Simulation summary

formula	symmetry	system	theory	remark	result	experiment
rock-salt tantalum(IV) carbide	Fm3̄m, #225	-	DFT (PBE)	-	bulk modulus 326 GPa	bulk modulus 330 GPa
Sr2CuS3	P-6	on the lattice of Ba2CuS3	DFT (PBE)	-	net magnetic moment 0.2 μB per atom	-
niobium titanium vanadium silicide NbTiV₂Si₄	Pmmm, #47	-	DFT (PBE)	doubtful: it includes the strain energy of another functional's geometry	formation energy -0.4 eV per atom	-
potassium tetrathioantimonate	I4̄3m, #217	-	r2SCAN meta-GGA	-	mean electron effective mass 0.62 electron masses	-
WMo3Se8	Pmm2	-	rev-vdW-DF2	-	formation energy -0.7 eV per atom	-
Au₂Cs₂Br₅F	Fmm2, #42	-	DFT (PBEsol)	-	mean electron effective mass 0.40 electron masses	-
MnFeGe	P63/mmc	+1% biaxial strain in the (0001) plane, other dimensions held	DFT (PBEsol)	-	net magnetic moment 0.9 μB per atom	-
HfZr3N4	Cmmm	-	SevenNet-0 (machine-learned potential)	-	shear modulus (Hill average) 98.19 GPa; Young's modulus (Hill average) 262.4 GPa	-
westerveldite (iron monoarsenide)	-	(010) biaxial strain, ε = +1.2%	DFT-LDA	doubtful	density of states within about 0.2 eV of the Fermi level 0.402 states/eV per atom	-
SnSi2	I-4m2	+1.6% biaxial strain in the (110) plane, other dimensions held	HSE06 hybrid DFT	-	calculated smallest direct gap 0.946 eV	-
scandium indium gallium sulfide Sc₂InGaS₆	Cm, #8	-	SevenNet-l3i5 (machine-learned potential)	-	shear modulus (Hill average) 20.00 GPa; Young's modulus (Hill average) 51.22 GPa; Poisson's ratio (Hill average) 0.281; longitudinal speed of sound in a polycrystal 4.345 km/s; transverse speed of sound in a polycrystal 2.399 km/s; elastic Debye temperature 282.7 K	-
ZnTiO3	Pm-3m	at 3 GPa	MACE-MPA-0 (machine-learned potential)	-	bulk modulus 194 GPa	-
ordered In₀.₇₅Ga₀.₂₅N	Pm, #6	(001) plane strained biaxially by +2%, remaining dimensions unchanged	DFT (PBE)	-	mean distance to the nearest neighbour 2.104 Å; shortest distance from Ga to its first shell of neighbours 2.004 Å; longest distance from Ga to its first shell of neighbours 2.095 Å	-
intermetallic RuIrCo	P3m1, #156	ε = +2% along [112̄0], all other strain components zero	AM05	-	net magnetic moment 0.0 μB per atom	-
ordered Ge₂.₅Si₀.₅N₄	F4̄3m, #216	-	DFT (PBE)	-	hole mass (harmonic mean over directions) 0.707 m_e	-
rock-salt potassium bromide	-	under an applied pressure of 1 GPa	B3LYP	-	calculated band gap 6.1 eV	KBr (Fm-3m) at ambient pressure: band gap 7.3 eV (threshold of recombination-luminescence excitation)
Sr2HfSnO6	I4/m	+2% uniaxial strain along [110], other dimensions held	DFT-LDA	-	mean distance to the nearest neighbour 2.153 Å; shortest distance from O to its first shell of neighbours 2.036 Å	-
defect chalcopyrite CdGa2Te4	I-4	-	DFT-LDA	-	hole mass (harmonic mean over directions) 0.191 m_e	-
Sr2AlTaO6	P4/mmm	+0.5% uniaxial strain along [100]	GLLB-SC	-	calculated band gap 3.0 eV	-
vanadium osmium germanide V₆OsGe	Pm3̄, #200	uniaxial strain ε = -1.5% along [110]	DFT (PBE)	-	density 8.724 g/cm³; mean distance to the nearest neighbour 2.425 Å; shortest distance from Ge to its first shell of neighbours 2.646 Å; longest distance from Ge to its first shell of neighbours 2.683 Å; mean transverse strain 0.480 %	-
GeSc₄Te₇	P3̄m1, #164	-	MS2	doubtful: it includes the strain energy of another functional's geometry	formation energy -1.0 eV per atom	-
intermetallic Ti₃Ru₂Al₃	Pmm2, #25	ε = +1.6% along [100], all other strain components zero	DFT (PBE)	-	net magnetic moment 0.1 μB per atom	-
scandium(III) phosphate	I4̄, #82	(001) biaxial strain, ε = +1.6%	DFT (PBE)	doubtful	hole mass (harmonic mean over directions) 2.033 m_e	-
GeSnPCl	R3m, #160	-	DFT (PBEsol)	-	formation energy -0.3 eV per atom	-